Calculated properties

PBEsol predicts that AgFeI4 in I-4, no. 82 (remark: not the ground state) has a largest local spin magnetic moment μ_spin of 3.529 μ_B. HSE06 predicts that magnetite (Fe3O4) in Fd-3m, no. 227 (under 20 GPa pressure) (remark: doubtful: the run may have ended in a false, metastable or unconverged electronic or spin state) has a largest local spin magnetic moment μ_spin of 3.984 μ_B. As measured, Fe3O4 (Fd-3m) at ambient pressure has an ordered moment of 3.82 μB (for Fe, A site, polarized neutron diffraction). HSEsol gives BeMn3S4 in Cm a largest local spin magnetic moment μ_spin of 4.341 μ_B. r2SCAN gives CaRuO4 in I41/a, no. 88 (-0.5% (001) biaxial strain) a largest local spin magnetic moment μ_spin of 0.906 μ_B, an E_strained − E_unstrained of 0.370 meV per atom and an average in-plane stress (tensile positive) of -0.933 GPa. r2SCAN gives alpha-oxygen (O) (under 1.5 GPa pressure) a largest local spin magnetic moment μ_spin of 0.830 μ_B. rSCAN predicts that Na2MnSnBr6 in R3 has a largest local spin magnetic moment μ_spin of 4.518 μ_B. HSE06 predicts that MnNi2O6 in P-31m, no. 162 has a largest local spin magnetic moment μ_spin of 2.954 μ_B. PBEsol+U+SOC gives V2SnPtS8 in P3m1 a largest local spin magnetic moment μ_spin of 1.278 μ_B and a magnitude of the largest atomic orbital magnetic moment of 0.013 μ_B. AM05 predicts that MnBeZn2O4 in I-42m, no. 121 has a largest local spin magnetic moment μ_spin of 3.870 μ_B. HSE06 predicts that Mn2GeSe4 in Cmmm, no. 65 (in the unit cell of Mn2SnSe4) has a largest local spin magnetic moment μ_spin of 4.582 μ_B. rVV10 gives AuO2F6 in P-1 (at 1 GPa) a largest local spin magnetic moment μ_spin of 0.323 μ_B. r2SCAN predicts that Ba2IrNiO6 in I4/mmm, no. 139 (in the unit cell of Sr2IrNiO6) has a largest local spin magnetic moment μ_spin of 1.768 μ_B. PBEsol+SOC predicts that RbCeS2 in R-3m has a largest local spin magnetic moment μ_spin of 0.867 μ_B and a magnitude of the largest atomic orbital magnetic moment of 0.696 μ_B. AM05 gives chalcopyrite AgFeSe2 a largest local spin magnetic moment μ_spin of 3.176 μ_B. HSE06 predicts that PbVO2H in P4/mmm, no. 123 (in the unit cell of BaVO2H) has a largest local spin magnetic moment μ_spin of 1.595 μ_B. r2SCAN-L gives LiLu2RuO6 in P21/c, no. 14 a largest local spin magnetic moment μ_spin of 1.960 μ_B. r2SCAN+D4 predicts that CuCl3 in C2/m (-2.4% uniaxial strain along [001]) has a largest local spin magnetic moment μ_spin of 0.781 μ_B, an E_strained − E_unstrained of 0.869 meV per atom and a σ_uniaxial (tensile > 0) of -0.555 GPa. LAK predicts that MnS2 in P-3m1, no. 164 has a largest local spin magnetic moment μ_spin of 3.213 μ_B. As measured, MnS2 (pyrite, Pa-3) has an ordered moment of 5 μB (for Mn). r2SCAN+rVV10 gives FeAuF6 in R-3, no. 148 (biaxially strained by +1.6% in the (10-10) plane, cell otherwise fixed) a largest local spin magnetic moment μ_spin of 3.999 μ_B, an E_strained − E_unstrained of 1.962 meV per atom and an average in-plane stress (tensile positive) of 1.472 GPa. AM05 gives TaIrCoAl in R3m, no. 160 a largest local spin magnetic moment μ_spin of 1.241 μ_B. LDA gives CaReF6 in R-3, no. 148 a largest local spin magnetic moment μ_spin of 2.436 μ_B. HSE06+D3(BJ) gives CuF3 in C2/m, no. 12 (-1.6% (001) biaxial strain) a largest local spin magnetic moment μ_spin of 1.286 μ_B, an E_strained − E_unstrained of 3.293 meV per atom and an average in-plane stress (tensile positive) of -2.727 GPa. PBEsol predicts that GdKO2 in R-3m has a largest local spin magnetic moment μ_spin of 6.856 μ_B. vdW-DF-cx gives La6IrO12 in R-3, no. 148 a largest local spin magnetic moment μ_spin of 1.481 μ_B. HSE06 gives NbWMoO9 in P3m1 a largest local spin magnetic moment μ_spin of 0.320 μ_B. rev-vdW-DF2 predicts that FeTaO4 in F222, no. 22 has a largest local spin magnetic moment μ_spin of 3.687 μ_B. Experiment gives FeTaO4 (P42/mnm) an ordered moment of 2.96 μB (for Fe, 77 K). HSE06 predicts that LiRuF6 in P312 (+3% biaxial strain in the (11-20) plane, other dimensions held) has a largest local spin magnetic moment μ_spin of 1.895 μ_B, an E_strained − E_unstrained of 4.256 meV per atom and an average in-plane stress (tensile positive) of 1.649 GPa. r2SCAN predicts that BaIrSnO6 in P312, no. 149 (in the unit cell of BaIrGeO6) has a largest local spin magnetic moment μ_spin of 1.312 μ_B. HLE17 gives Mn2CoAl in F-43m, no. 216 a largest local spin magnetic moment μ_spin of 3.767 μ_B. PBEsol gives CuC2N2S2 in P-1 (remark: not the ground state) a largest local spin magnetic moment μ_spin of 0.457 μ_B. Experimentally, it has an ordered moment of 0.3 μB (triclinic chain structure, for Cu, 1.4 K, powder neutron diffraction). N12-SX predicts that MoN2F4 in P-1 (at 1 GPa) has a largest local spin magnetic moment μ_spin of 1.738 μ_B. PBEsol+U gives Cs2NiF5 in P4/mmm, no. 123 a largest local spin magnetic moment μ_spin of 0.878 μ_B.